Simulation summary

Crystal, Symmetry, Case, Theory, Remark, Theoretical bandgap [eV], experiment
barium manganite, P6₃mc, based on the r²SCAN + U crystal structure, G0W0 from r2SCAN, -, 3.92, -
CsCl-type cesium bromide, Pm3̄m, -, optB86b-vdW, -, 4.53, "band gap 7.3 eV (CsCl type, mostly low-temperature values)"
Li₂MoO₃(TeO₃), P2₁/c, -, HSE06 hybrid DFT, -, 4.30, -
defect stannite HgIn₂Te₄, -, -, vdW-DF2, -, 0.07, "band gap 0.9 eV (defect stannite, single crystal, 300 K, direct, E perpendicular to c, electroreflectance)"
zirconium triselenide, P2₁/m, geometry: r2SCAN-rVV10, HSE06 hybrid DFT, -, 1.04, optical gap 1.25 eV (ZrSe3 type)
copper hydride, P6₃mc, -, SCAN, -, 0.71, -
BaHgSe₂, Pmc2₁, -, HSE06+D3, -, 1.59, band gap 1.56 eV (optical diffuse reflectance spectroscopy)
boron subphosphide, R3̄m, at the r²SCAN equilibrium geometry, HSE06 with spin-orbit coupling, -, 3.22, "band gap 3.4 eV (rhombohedral, 298 K, indirect)"
skutterudite CoAs3, Im-3, -, r2SCAN0, -, 1.22, "band gap 0.18 eV (skutterudite, polycrystal, hot-pressed, resistivity)"
Zn₂MoO₄(SeO₃), P2₁, at the r²SCAN equilibrium geometry, G0W0 from r2SCAN, -, 6.25, -
NaCl-type calcium telluride, -, -, "HSE06, corrected for spin-orbit coupling", -, 2.03, optical gap 4.1 eV
CsTmCdTe₃, Cmcm, -, PBE0, 4f levels left out, 2.93, band gap 2.01 eV (orthorhombic)
AgBiP2Se6, R-3, on the r2SCAN+rVV10 structure, CAM-B3LYP, -, 4.43, "band gap 1.44 eV (single crystal, optical transmission)"
berndtite (tin disulfide), P3̄m1, geometry: r2SCAN-rVV10, mBJ, -, 2.20, "band gap 2.25 eV (2H polytype, hexagonal layered, single crystal, 300 K, FTIR optical absorption)"
γ-CsPbI3, Pnma, -, revPBE+D3, -, 1.85, -
Cs3Nb2AsSe11, Cc, on the r2SCAN+rVV10 structure, HISS, -, 2.23, -
tetragonal potassium hydrogen difluoride, -, -, r2SCAN meta-GGA, -, 8.02, -
SiS2-type beryllium bromide, -, -, DFT (PBEsol), -, 5.15, -
Ba₂GdInSe₅, Cmc2₁, -, HSEsol, -, 1.99, band gap 2.24 eV (diffuse reflectance)
CsBa₂SnS₄Cl, P2₁/c, -, DFT-LDA, -, 2.53, "CsBa2SnS4Cl (α, monoclinic): band gap 2.6 eV"
pyrite-type manganese ditelluride, Pa3̄, -, DFT (PBE), -, 0.00, -
monoclinic zinc diarsenide, -, -, B3LYP, -, 1.16, band gap 0.9 eV (298 K)
strontium peroxide, I4/mmm, -, revTPSS, -, 3.13, -
AgTe, Pnma, -, r2SCAN0, -, 1.63, band gap 0.73 eV (orthorhombic)